First-principles data

formula; space group; method; result; experiment
MgBaF4; Cmc2_1; r2SCAN+rVV10; "a 4.119 Å; b lattice parameter 14.309 Å; lattice constant c 5.776 Å"; a = 4.121, b = 14.488, c = 5.815 Å (150 K, diffraction, on the paper's own axes)
Pt5Se4; P2_1/c; revTPSS; "a 6.571 Å; b lattice parameter 4.631 Å; lattice constant c 11.168 Å; β 101.23 degrees"; a = 6.584, b = 4.602, c = 11.1 Å (single crystal, X-ray diffraction, on the paper's own axes)
Ti2AlC MAX phase; P63/mmc; B3LYP; "a 3.075 Å; lattice constant c 13.719 Å"; a = 3.063, c = 13.645 Å (powder, X-ray diffraction)
CsCl-type IrY; -; MS2; a 3.401 Å; a = 3.4 Å (diffraction)
LaAl; Cmcm; r2SCAN; "a 9.473 Å; b lattice parameter 7.793 Å; lattice constant c 5.756 Å"; -
In4Te3; Pnnm; PBEsol; "a 12.688 Å; b lattice parameter 15.340 Å; lattice constant c 4.474 Å"; a = 12.756, b = 15.63, c = 4.441 Å (diffraction, on the paper's own axes)
CoP3 skutterudite; -; RPBE; a 7.770 Å; a = 7.707 Å (skutterudite, 298 K)
cubic Laves phase Rh2Y; -; PBEsol; a 7.442 Å; a = 7.488 Å (C15 Cu2Mg type)
C15 Pt2La; -; vdW-DF2; a 8.133 Å; a = 7.776 Å (C15)
Cu4KAsS4; P2_1; MS2; "a 6.482 Å; b lattice parameter 6.327 Å; lattice constant c 9.570 Å; β 103.14 degrees"; -
vacancy-ordered double perovskite Rb2TeBr6; Fm-3m; BEEF-vdW; a 11.198 Å; a = 10.713 Å (X-ray diffraction)
PtCe; Cmcm; BLYP; "a 3.983 Å; b lattice parameter 11.525 Å; lattice constant c 4.456 Å"; a = 3.884, b = 10.845, c = 4.516 Å (diffraction, on the paper's own axes)
EuKSiS4; P2_1; PBEsol; "a 6.474 Å; b lattice parameter 6.495 Å; lattice constant c 8.626 Å; β 107.83 degrees"; -
TbRbSe2; R-3m; revPBE+D3; "a 4.179 Å; lattice constant c 23.785 Å"; a = 4.22, c = 23.631 Å (153 K, X-ray diffraction)
InPd; Pm-3m; vdW-DF2; a 3.439 Å; a = 3.243 Å
ZnAs2; P21/c; revTPSS; "a 9.276 Å; b lattice parameter 7.686 Å; lattice constant c 8.019 Å; β 102.49 degrees"; a = 9.287, b = 7.691, c = 8.01 Å (X-ray diffraction, on the paper's own axes)
LiIn; Fd-3m; optB86b-vdW; a 6.836 Å; a = 6.8 Å (B32)
AlTi3C2 MAX phase; -; SCAN; "a 3.064 Å; lattice constant c 18.590 Å"; a = 3.07, c = 18.57 Å (MAX phase)
Cu2Sc; I4/mmm; rev-vdW-DF2; "a 3.291 Å; lattice constant c 8.277 Å"; -
rock-salt GdN; -; RPBE; a 5.023 Å; a = 4.99 Å (NaCl type)
Zn4Si2O7(OH)2·H2O; Imm2; r2SCAN+D3; "a 8.388 Å; b lattice parameter 10.699 Å; lattice constant c 5.065 Å"; a = 8.388, b = 10.718, c = 5.131 Å (diffraction, on the paper's own axes)
β-GeTe; -; B3LYP; a 6.135 Å; a = 6.01 Å (rocksalt)
BaCuTeF; P4/nmm; SCAN; "a 4.396 Å; lattice constant c 9.405 Å"; a = 4.43, c = 9.371 Å (cell quoted from ICSD entry 245624)
A15 SnNb3; Pm-3n; SCAN; a 5.293 Å; a = 5.293 Å (A15, 298 K, cubic, stoichiometric)